{"formula": "ZnK3F6", "sg": "P-1, no. 2", "case": "(001)-plane biaxial strain: +3%", "xc": "DFT-PBEsol", "remark": "doubtful: a missing or small moment may come from starting with too little spin, or none", "electronic DOS in a window of about ±0.2 eV centered on the Fermi energy [states/eV per atom]": 1.010}
{"formula": "HgCd4SeTe4", "sg": "Imm2, no. 44", "xc": "hybrid DFT (HSE06)", "mean atomic volume [Å^3/atom]": 34.1}
{"formula": "CdI2-type silicon disulfide", "sg": "P-3m1, no. 164", "case": "uniaxial [11-20] strain of -1%", "xc": "BEEF-vdW", "lowest zone-centre optic mode frequency (negative when imaginary) [1/cm]": 225.0}
{"formula": "Au3HgTa4Zr4", "sg": "I4mm, no. 107", "xc": "r²SCAN+D3(BJ)-ATM", "ΔHf [eV atom⁻¹]": -0.28}
{"formula": "Ga5In3Se5S3", "sg": "P3m1, no. 156", "xc": "DFT (LDA)", "effective mass of electrons [m0]": 0.11}
{"formula": "Ga2Cu2STe3", "sg": "C2, no. 5", "case": "under +3.6% shear between [100] and [010]", "xc": "PET-OMat-S+D3(BJ) (machine-learned potential)", "lowest zone-centre optic mode frequency (negative when imaginary) [1/cm]": 52.66}
{"formula": "Cu4Ag", "sg": "I4/m, no. 87", "xc": "hybrid DFT (HSE06)", "calculated band gap [eV]": 0.00}
{"formula": "TiHfZnMgN4", "sg": "P2/m, no. 10", "case": "(001)-plane biaxial strain: -1.2%", "xc": "WC", "calculated band gap [eV]": 0.71}
{"formula": "NiScSrAs2", "sg": "I-4m2, no. 119", "xc": "DFT-PBEsol", "electronic DOS in a window of about ±0.2 eV centered on the Fermi energy [states/eV per atom]": 0.655, "arithmetic mean of the Voigt and Reuss shear moduli [GPa]": 25.57, "polycrystalline Young's modulus (Hill) [GPa]": 67.38, "elastic stiffness coefficient c11 [GPa]": 108.7, "elastic stiffness coefficient c12 [GPa]": 51.11, "elastic stiffness coefficient c13 [GPa]": 47.47}
{"formula": "NiCaF6", "sg": "R-3, no. 148", "case": "uniaxial [1-100] strain of +3%", "xc": "DFT (r2SCAN)", "remark": "without LO-TO splitting", "highest-frequency Γ mode without LO–TO splitting [1/cm]": 643}
{"formula": "PbZn5", "sg": "R32, no. 155", "xc": "DFT (r2SCAN)", "electronic DOS in a window of about ±0.2 eV centered on the Fermi energy [states/eV per atom]": 0.233, "arithmetic mean of the Voigt and Reuss shear moduli [GPa]": 9.46, "polycrystalline Young's modulus (Hill) [GPa]": 26.94, "elastic stiffness coefficient c11 [GPa]": 99.00, "elastic stiffness coefficient c12 [GPa]": 67.16, "elastic stiffness coefficient c13 [GPa]": 39.98}
{"formula": "ordered GaP0.5Sb0.5", "sg": "Cm, no. 8", "xc": "DFT-PBEsol", "remark": "without LO-TO splitting", "highest-frequency Γ mode without LO–TO splitting [1/cm]": 352}
{"formula": "ordered CdBr0.75Cl1.25", "sg": "Pm, no. 6", "xc": "DFT (LDA)", "effective mass of electrons [m0]": 0.27}
{"formula": "Cu4AgTi", "sg": "F-43m, no. 216", "case": "under +4.5% shear between [001] and [110]", "xc": "DFT-PBEsol", "lowest zone-centre optic mode frequency (negative when imaginary) [1/cm]": 91.44}
{"formula": "Zr3Pd4P4", "sg": "I-42m", "xc": "PET-OMAD-S (machine-learned potential)", "remark": "without LO-TO splitting", "highest-frequency Γ mode without LO–TO splitting [1/cm]": 398}
{"formula": "hexagonal cesium vanadium trichloride", "sg": "P6_3/mmc, no. 194", "xc": "PBE0", "remark": "not the ground state", "largest atomic spin magnetic moment [μ_B]": 2.642, "experiment": "ordered moment = 1.97 μB (for V, neutron diffraction)"}